Relaxed structures from a DFT study of interstitial H in PbS (Fm-3m)

They can include metastable forms and reference structures, such as a clean host or a free molecule. Learned potentials proposed many of the starting structures, and made any amorphous part.

A periodic cell (HPb64S64, charge +1), relaxed in r2SCAN+rVV10:
129
Lattice="-11.8838 0 11.8838 0 11.8838 11.8838 -11.8838 11.8838 0" pbc="T T T"
Pb -5.936 2.982 2.964
S -2.966 2.977 2.961
S -5.955 5.943 2.982
S -8.914 8.907 2.971
Pb -5.945 8.902 2.973
S -11.88 11.889 2.958
S -5.933 2.972 5.939
S -8.876 5.921 5.875
S -2.964 5.944 5.935
S -11.892 8.913 5.926
S -5.942 8.908 5.943
Pb -14.877 8.952 5.934
Pb -8.918 8.983 5.944
Pb -17.812 11.882 5.939
S -14.852 11.888 5.933
Pb -11.89 11.888 5.931
S -8.91 11.878 5.938
Pb -14.834 14.838 5.932
Pb -8.911 14.842 5.939
S -11.878 14.858 5.929
Pb -5.79 5.933 5.985
H -9.781 5.72 6.866
Pb -11.858 2.999 8.887
S -8.895 2.986 8.912
Pb -14.835 5.944 8.92
S -11.831 5.943 8.858
S -5.9 5.946 8.931
Pb -17.813 8.916 8.915
S -14.844 8.913 8.903
Pb -11.869 8.895 8.897
S -8.897 8.911 8.923
Pb -5.92 8.935 8.914
S -2.956 8.917 8.902
Pb -20.786 11.893 8.918
S -17.814 11.886 8.909
Pb -14.84 11.883 8.912
S -11.871 11.884 8.899
Pb -8.903 11.887 8.918
S -5.93 11.888 8.908
Pb -17.811 14.842 8.916
Pb -11.874 14.845 8.901
S -14.839 14.857 8.902
S -8.9 14.857 8.907
Pb -14.814 17.829 8.92
S -11.859 17.828 8.883
Pb -8.796 5.969 9.19
Pb -11.897 17.828 11.838
S -11.872 2.978 11.871
Pb -17.8 5.944 11.882
S -14.842 5.945 11.87
Pb -11.894 5.944 11.866
S -8.894 5.947 11.94
Pb -20.788 8.937 11.866
S -17.817 8.912 11.881
Pb -14.847 8.926 11.875
S -11.874 8.912 11.873
S -5.933 8.916 11.886
Pb -2.962 8.935 11.873
Pb -8.906 8.954 11.909
S -20.788 11.887 11.879
Pb -17.809 11.883 11.883
S -14.846 11.886 11.875
Pb -11.885 11.883 11.868
S -8.904 11.887 11.88
Pb -5.923 11.889 11.882
S -2.962 11.888 11.874
Pb -20.788 14.824 11.896
Pb -14.845 14.84 11.873
Pb -8.903 14.834 11.859
S -17.816 14.857 11.884
S -11.873 14.857 11.867
S -5.932 14.86 11.878
Pb -17.777 17.828 11.922
S -14.845 17.829 11.872
S -8.909 17.828 11.867
S -11.873 20.801 11.869
Pb -8.96 17.816 14.681
Pb -11.882 2.974 14.838
Pb -14.857 5.945 14.832
S -11.882 5.944 14.831
S -14.852 8.912 14.846
Pb -11.887 8.915 14.841
Pb -20.794 11.882 14.845
Pb -14.855 11.882 14.839
S -11.88 11.885 14.843
Pb -8.911 11.881 14.841
Pb -2.97 11.89 14.838
Pb -11.887 14.841 14.838
S -14.855 14.857 14.844
S -8.911 14.855 14.844
Pb -14.891 17.828 14.808
S -11.903 17.829 14.806
S -14.858 20.8 14.845
Pb -11.886 20.818 14.832
S -8.913 8.912 14.861
Pb -5.941 8.928 14.852
S -17.824 11.884 14.852
S -5.939 11.886 14.851
Pb -17.825 14.841 14.853
S -20.794 14.857 14.858
Pb -20.802 17.825 14.896
S -17.832 17.828 14.862
Pb -12.134 17.851 17.708
Pb -11.873 5.946 17.807
Pb -14.842 8.935 17.816
S -11.881 8.915 17.813
Pb -8.915 8.925 17.826
Pb -17.815 11.882 17.822
S -14.851 11.887 17.817
Pb -11.89 11.893 17.815
S -8.908 11.877 17.819
Pb -14.865 14.825 17.817
Pb -8.888 14.763 17.797
S -17.828 14.857 17.823
S -11.883 14.868 17.808
S -20.808 17.823 17.834
Pb -17.858 17.825 17.829
S -14.904 17.831 17.806
S -17.83 20.797 17.825
Pb -11.872 8.931 20.782
Pb -14.837 11.893 20.794
S -11.87 11.888 20.782
Pb -17.809 14.857 20.794
S -14.843 14.862 20.785
Pb -20.78 17.829 20.778
S -17.806 17.828 20.793
S -20.785 20.798 20.794
Pb -11.883 11.893 23.749
Pb -14.843 14.848 23.755

A periodic cell (HPb27S27, charge +1), relaxed in r2SCAN+rVV10 with forces of up to 0.22 eV/Å left:
55
Lattice="8.9129 0 -8.9129 0 8.9129 -8.9129 8.9129 8.9129 0" pbc="T T T"
Pb 14.825 14.825 -17.804
H 12.831 11.859 -15.81
Pb 8.919 5.968 -14.86
S 8.928 8.91 -14.86
S 11.871 11.868 -14.839
S 14.876 14.829 -14.826
Pb 14.86 17.787 -14.842
S 8.919 5.916 -11.888
Pb 5.946 5.955 -11.857
Pb 11.884 5.971 -11.895
S 5.942 8.908 -11.862
Pb 8.904 8.893 -11.879
S 11.887 8.91 -11.901
S 8.925 11.867 -11.896
Pb 17.809 11.869 -11.871
Pb 8.906 14.846 -11.882
S 11.89 14.828 -11.899
Pb 11.883 17.772 -11.895
Pb 5.976 11.87 -11.831
S 14.859 11.87 -11.837
Pb 11.911 11.869 -11.732
S 8.863 2.956 -8.919
S 5.918 5.925 -8.888
S 11.857 5.914 -8.933
Pb 8.881 5.954 -8.922
S 2.944 8.91 -8.932
Pb 5.914 8.917 -8.889
S 8.894 8.907 -8.915
Pb 11.863 8.871 -8.925
S 14.829 8.899 -8.888
Pb 8.856 11.867 -8.95
S 11.84 11.868 -8.927
Pb 14.839 11.871 -8.902
S 8.892 14.829 -8.914
Pb 11.863 14.87 -8.924
S 5.865 11.869 -8.837
Pb 8.759 2.956 -5.972
S 2.987 5.925 -5.956
Pb 11.887 5.999 -5.952
S 11.898 8.903 -5.958
Pb 11.905 11.871 -5.967
S 5.954 2.958 -5.901
S 8.93 5.915 -5.945
Pb 5.949 5.959 -5.929
Pb 2.973 8.828 -5.95
S 5.961 8.912 -5.914
Pb 8.916 8.857 -5.947
S 8.977 11.868 -5.949
Pb 6.217 11.873 -5.822
S 2.976 2.957 -3.036
S 8.917 8.906 -2.977
S 5.944 5.917 -2.95
Pb 5.946 8.876 -2.945
Pb 2.848 2.959 -0.278
Pb 8.878 8.873 -0.01

A periodic cell (HPb64S64, charge +1), relaxed in r2SCAN+rVV10:
129
Lattice="-11.8838 0 11.8838 0 11.8838 11.8838 -11.8838 11.8838 0" pbc="T T T"
Pb -5.956 5.956 0.015
Pb -0.166 2.971 2.928
Pb -5.955 2.971 2.992
S -2.987 2.971 2.98
S -5.946 5.942 2.985
Pb -8.916 5.958 2.974
Pb -2.992 5.963 2.983
S -8.919 8.914 2.978
Pb -5.938 8.917 2.984
Pb -8.927 11.809 2.986
S -11.888 11.889 2.975
S -8.915 5.943 5.94
Pb -11.887 5.958 5.945
S -11.888 8.915 5.947
Pb -11.887 11.896 5.946
S -8.915 11.889 5.948
S -11.872 14.855 5.932
Pb -11.887 17.814 5.946
S -5.945 2.971 5.967
Pb -5.943 5.942 5.959
S -2.976 5.939 5.953
Pb -14.857 8.918 5.961
Pb -8.917 8.916 5.956
S -5.947 8.912 5.957
Pb -2.973 8.908 5.961
Pb -17.827 11.884 5.959
S -14.86 11.888 5.953
Pb -5.942 11.866 5.964
Pb -14.854 14.855 5.97
Pb -8.869 14.854 6.111
S -8.935 2.971 8.864
S -11.896 5.943 8.915
S -5.954 5.939 8.928
Pb -14.869 5.962 8.927
Pb -8.924 5.979 8.9
Pb -2.983 5.952 8.925
Pb -17.828 8.916 8.932
S -14.865 8.915 8.924
Pb -11.903 8.918 8.916
S -8.923 8.915 8.92
Pb -5.944 8.91 8.932
S -2.982 8.912 8.924
Pb -0.019 8.908 8.916
S -17.837 11.887 8.928
Pb -14.866 11.874 8.926
S -11.894 11.888 8.919
Pb -8.924 11.863 8.934
S -5.955 11.883 8.932
Pb -2.984 11.864 8.927
Pb -17.82 14.855 8.935
S -14.87 14.855 8.929
Pb -11.911 14.855 8.914
S -8.921 14.855 8.93
S -11.894 17.822 8.919
Pb -8.925 17.847 8.934
Pb -5.936 14.855 8.961
Pb -9.039 2.973 11.618
S -11.935 2.971 11.87
S -14.873 5.943 11.897
S -8.932 5.933 11.883
Pb -11.906 5.961 11.884
S -17.842 8.915 11.9
Pb -14.873 8.917 11.887
S -11.898 8.915 11.89
Pb -8.926 8.91 11.881
S -5.958 8.911 11.9
Pb -2.989 8.91 11.887
S -20.816 11.894 11.883
Pb -17.849 11.907 11.907
S -14.868 11.887 11.897
Pb -11.901 11.884 11.886
S -8.926 11.884 11.89
Pb -5.956 11.87 11.899
S -2.989 11.884 11.898
Pb -0.021 11.866 11.885
S -17.887 14.855 11.946
Pb -14.877 14.855 11.879
S -11.909 14.855 11.888
Pb -8.933 14.856 11.899
S -5.973 14.855 11.916
Pb -3.019 14.855 11.879
Pb -17.848 17.804 11.907
S -14.868 17.824 11.897
Pb -11.901 17.826 11.886
S -8.926 17.826 11.889
S -11.898 20.795 11.89
Pb -8.926 20.801 11.881
H -19.901 14.846 13.955
S -8.906 14.855 14.848
S -11.888 5.936 14.858
Pb -8.926 6.017 14.869
S -14.861 8.912 14.866
Pb -11.897 8.91 14.86
S -8.919 8.912 14.862
Pb -14.842 11.848 14.866
S -17.824 11.893 14.875
S -11.881 11.883 14.858
Pb -8.916 11.868 14.859
S -5.946 11.884 14.87
S -20.857 14.854 14.919
S -14.806 14.855 14.878
Pb -11.849 14.855 14.852
S -17.823 17.817 14.875
S -11.881 17.826 14.858
Pb -14.842 17.863 14.866
Pb -17.822 20.794 14.868
S -14.861 20.799 14.866
Pb -11.897 20.8 14.86
Pb -14.875 23.747 14.867
Pb -17.562 14.855 14.981
S -11.888 8.911 17.831
S -14.856 11.883 17.839
Pb -11.887 11.869 17.83
S -8.915 11.883 17.825
S -11.88 14.855 17.822
Pb -8.909 14.855 17.79
S -20.799 17.82 17.831
Pb -17.826 17.844 17.848
S -14.856 17.827 17.839
Pb -20.801 20.794 17.839
S -17.831 20.798 17.841
S -17.811 14.855 17.878
Pb -14.821 14.855 17.878
S -11.896 11.883 20.799
S -14.87 14.855 20.812
Pb -11.935 14.855 20.764
S -17.839 17.826 20.815
S -20.807 20.795 20.804
Pb -20.807 23.731 20.784

A periodic cell (HPb27S27, charge -1), relaxed in r2SCAN+rVV10 with forces of up to 0.15 eV/Å left:
55
Lattice="8.9129 0 -8.9129 0 8.9129 -8.9129 8.9129 8.9129 0" pbc="T T T"
S 8.992 8.889 -14.857
S 11.934 11.871 -14.885
Pb 11.941 14.869 -14.873
Pb 8.97 11.878 -14.838
S 14.901 14.832 -14.845
Pb 6.118 8.898 -14.59
S 11.89 8.888 -11.95
S 8.907 5.907 -11.882
Pb 8.927 8.893 -11.886
Pb 5.956 11.885 -11.874
S 8.916 11.875 -11.874
Pb 11.882 11.875 -11.918
S 14.854 11.868 -11.876
Pb 8.935 14.847 -11.875
S 11.879 14.815 -11.927
Pb 14.872 14.813 -11.866
S 5.924 8.89 -11.822
Pb 11.64 8.888 -9.071
S 11.871 5.907 -8.961
S 2.983 8.881 -8.965
S 14.906 8.883 -8.952
S 11.882 11.864 -8.955
Pb 5.951 2.999 -8.912
S 8.911 2.96 -8.901
S 5.939 5.901 -8.906
Pb 8.931 5.9 -8.895
Pb 0.133 8.895 -8.864
Pb 5.927 8.89 -8.883
S 8.865 8.886 -8.892
Pb 2.976 11.859 -8.935
S 5.945 11.875 -8.902
Pb 8.929 11.881 -8.909
Pb 5.973 14.78 -8.902
S 8.912 14.815 -8.916
Pb 11.901 14.83 -8.926
H 13.922 8.872 -7.941
S 3.015 5.896 -5.986
Pb 3.022 8.89 -5.981
S 11.96 8.887 -5.999
Pb 11.928 11.827 -5.977
S 5.994 2.957 -5.926
Pb 0.064 5.906 -5.921
Pb 5.994 5.918 -5.92
S 8.95 5.906 -5.945
S 6.013 8.898 -5.942
Pb 9.009 8.89 -5.891
Pb 5.984 11.872 -5.931
S 8.957 11.872 -5.939
Pb 5.901 8.883 -3.088
S 2.981 2.96 -3.008
Pb 2.982 5.906 -3
S 5.935 5.901 -2.967
S 8.906 8.887 -2.963
Pb 11.842 8.888 -3.043
Pb 8.926 11.844 -2.972

A periodic cell (HPb27S27, charge +1), relaxed in HSE06 with forces of up to 0.20 eV/Å left:
55
Lattice="8.9129 0 -8.9129 0 8.9129 -8.9129 8.9129 8.9129 0" pbc="T T T"
H 12.739 11.204 -15.732
Pb 8.902 5.96 -14.861
S 8.908 8.9 -14.859
S 11.889 11.796 -14.853
Pb 5.954 8.901 -14.843
S 14.87 14.875 -14.839
S 8.923 5.932 -11.894
Pb 5.948 5.971 -11.851
Pb 11.887 5.963 -11.875
S 5.942 8.924 -11.872
Pb 8.888 8.904 -11.864
S 11.884 8.902 -11.883
Pb 5.979 11.884 -11.855
S 8.915 11.88 -11.886
S 14.866 11.891 -11.851
Pb 17.809 11.879 -11.876
S 11.89 14.847 -11.893
Pb 8.915 14.852 -11.887
Pb 11.887 17.789 -11.861
Pb 11.911 11.852 -11.728
Pb 8.879 11.884 -8.953
Pb 5.937 2.984 -8.916
S 8.877 2.975 -8.926
S 5.926 5.939 -8.896
Pb 8.879 5.971 -8.923
S 11.867 5.962 -8.929
S 2.96 8.935 -8.91
Pb 5.908 8.932 -8.886
S 8.898 8.924 -8.915
Pb 11.869 8.902 -8.927
S 14.84 8.92 -8.897
S 5.914 11.876 -8.881
S 11.872 11.891 -8.919
S 8.903 14.849 -8.916
Pb 11.876 14.881 -8.94
Pb 8.761 2.938 -5.972
Pb 11.915 6.025 -5.978
S 8.954 11.88 -5.952
Pb 11.894 11.871 -5.96
S 5.948 2.98 -5.933
S 2.972 5.894 -5.939
S 8.921 5.931 -5.948
Pb 5.968 5.968 -5.936
Pb 2.913 8.75 -5.888
S 5.937 8.937 -5.934
Pb 8.887 8.876 -5.947
S 11.887 8.868 -5.947
Pb 6.167 11.94 -5.853
S 2.977 2.972 -3.017
S 5.945 5.939 -2.963
Pb 5.952 8.901 -2.964
S 8.918 8.913 -2.978
Pb 2.88 3.026 -0.235
Pb 5.946 5.952 -0.007
Pb 8.905 8.896 -0.014

A periodic cell (HPb27S27, charge -1), relaxed in HSE06:
55
Lattice="8.9129 0 -8.9129 0 8.9129 -8.9129 8.9129 8.9129 0" pbc="T T T"
Pb 11.887 8.92 -14.853
S 11.875 11.887 -14.901
Pb 5.953 8.918 -14.842
S 8.919 8.898 -14.834
Pb 8.926 11.871 -14.814
S 14.86 14.835 -14.847
Pb 11.892 14.853 -14.837
S 8.804 6.088 -11.987
Pb 5.938 5.94 -11.879
S 11.893 8.814 -11.883
S 5.961 8.9 -11.875
Pb 8.932 8.941 -11.864
Pb 14.875 8.921 -11.866
Pb 5.982 11.873 -11.868
Pb 11.903 11.878 -11.88
S 14.905 11.889 -11.873
Pb 8.919 14.863 -11.877
Pb 11.897 17.796 -11.877
Pb 11.816 5.839 -11.801
S 8.956 11.919 -11.84
S 11.851 14.788 -11.836
Pb 9.065 3.127 -11.73
H 10.404 4.33 -10.387
Pb 11.767 3.121 -9.028
Pb 8.998 5.836 -8.981
S 11.839 11.923 -8.953
S 5.996 5.933 -8.907
Pb 2.976 5.952 -8.906
S 8.911 8.813 -8.902
Pb 5.944 8.919 -8.909
Pb 11.885 8.94 -8.91
S 14.843 8.897 -8.91
S 2.948 8.96 -8.933
S 5.89 11.886 -8.919
Pb 8.916 11.878 -8.89
Pb 14.835 11.871 -8.898
S 8.959 14.787 -8.941
Pb 5.958 14.852 -8.903
Pb 8.917 17.795 -8.898
S 8.76 2.803 -8.756
S 12.005 6.088 -8.792
S 8.921 5.934 -5.978
S 11.884 8.897 -5.95
Pb 11.897 11.87 -5.958
S 5.942 2.952 -5.939
Pb 0.002 5.94 -5.943
S 2.975 5.934 -5.887
Pb 5.949 5.934 -5.934
S 5.945 8.894 -5.936
Pb 8.928 8.919 -5.921
Pb 5.957 11.881 -5.924
S 8.921 11.887 -5.891
S 3.129 2.804 -3.117
S 5.901 5.936 -2.96
S 8.945 8.956 -2.938

A periodic cell (HPb27S27, charge +1), relaxed in DD-RSH-CAM with forces of up to 0.22 eV/Å left:
55
Lattice="8.9129 0 -8.9129 0 8.9129 -8.9129 8.9129 8.9129 0" pbc="T T T"
H 12.741 11.21 -15.734
Pb 8.903 5.959 -14.861
S 8.907 8.902 -14.86
S 11.889 11.789 -14.852
Pb 5.953 8.903 -14.842
S 14.869 14.876 -14.838
S 8.923 5.931 -11.895
Pb 5.948 5.971 -11.852
Pb 11.887 5.962 -11.876
S 5.942 8.925 -11.872
Pb 8.889 8.904 -11.865
S 11.885 8.905 -11.882
Pb 5.979 11.884 -11.854
S 8.916 11.879 -11.888
S 14.864 11.891 -11.85
Pb 17.81 11.879 -11.878
S 11.891 14.846 -11.893
Pb 8.916 14.852 -11.887
Pb 11.887 17.791 -11.862
Pb 11.912 11.853 -11.735
Pb 8.878 11.884 -8.953
Pb 5.936 2.984 -8.914
S 8.876 2.975 -8.925
S 5.925 5.938 -8.895
Pb 8.879 5.97 -8.923
S 11.866 5.962 -8.929
S 2.959 8.939 -8.908
Pb 5.908 8.931 -8.887
S 8.898 8.925 -8.915
Pb 11.869 8.903 -8.926
S 14.84 8.92 -8.897
S 5.91 11.875 -8.878
S 11.87 11.892 -8.921
S 8.902 14.848 -8.916
Pb 11.875 14.881 -8.938
Pb 8.769 2.939 -5.972
Pb 11.916 6.015 -5.978
S 8.956 11.88 -5.954
Pb 11.894 11.869 -5.96
S 5.949 2.981 -5.931
S 2.973 5.891 -5.94
S 8.922 5.93 -5.949
Pb 5.967 5.968 -5.936
Pb 2.914 8.754 -5.889
S 5.935 8.94 -5.934
Pb 8.888 8.877 -5.947
S 11.886 8.867 -5.947
Pb 6.16 11.94 -5.853
S 2.979 2.972 -3.019
S 5.945 5.938 -2.962
Pb 5.952 8.901 -2.964
S 8.918 8.914 -2.979
Pb 2.88 3.026 -0.228
Pb 5.945 5.951 -0.006
Pb 8.904 8.896 -0.014

A periodic cell (HPb27S27, charge -1), relaxed in DD-RSH-CAM:
55
Lattice="8.9129 0 -8.9129 0 8.9129 -8.9129 8.9129 8.9129 0" pbc="T T T"
Pb 11.887 8.92 -14.853
S 11.875 11.887 -14.902
Pb 5.953 8.918 -14.842
S 8.92 8.898 -14.833
Pb 8.926 11.871 -14.815
S 14.86 14.835 -14.848
Pb 11.892 14.854 -14.838
S 8.805 6.089 -11.985
Pb 5.938 5.941 -11.879
S 11.894 8.812 -11.883
S 5.962 8.9 -11.875
Pb 8.932 8.942 -11.863
Pb 14.875 8.921 -11.866
Pb 5.981 11.873 -11.868
Pb 11.903 11.877 -11.88
S 14.906 11.889 -11.873
Pb 8.918 14.864 -11.877
Pb 11.897 17.795 -11.877
Pb 11.817 5.839 -11.802
S 8.955 11.919 -11.842
S 11.851 14.788 -11.836
Pb 9.059 3.123 -11.736
H 10.405 4.327 -10.385
Pb 11.771 3.118 -9.023
Pb 8.997 5.836 -8.979
S 11.84 11.924 -8.952
S 5.996 5.934 -8.907
Pb 2.977 5.953 -8.905
S 8.911 8.811 -8.902
Pb 5.944 8.919 -8.909
Pb 11.884 8.942 -8.91
S 14.843 8.896 -8.91
S 2.947 8.963 -8.933
S 5.889 11.886 -8.919
Pb 8.915 11.876 -8.89
Pb 14.835 11.871 -8.899
S 8.959 14.787 -8.942
Pb 5.958 14.853 -8.903
Pb 8.917 17.795 -8.897
S 8.762 2.804 -8.758
S 12.004 6.09 -8.794
S 8.921 5.935 -5.978
S 11.883 8.896 -5.951
Pb 11.897 11.87 -5.958
S 5.942 2.952 -5.939
Pb 0.002 5.94 -5.943
S 2.975 5.935 -5.887
Pb 5.949 5.933 -5.934
S 5.946 8.893 -5.936
Pb 8.928 8.919 -5.92
Pb 5.957 11.88 -5.925
S 8.921 11.887 -5.89
S 3.126 2.805 -3.115
S 5.901 5.936 -2.961
S 8.945 8.958 -2.937
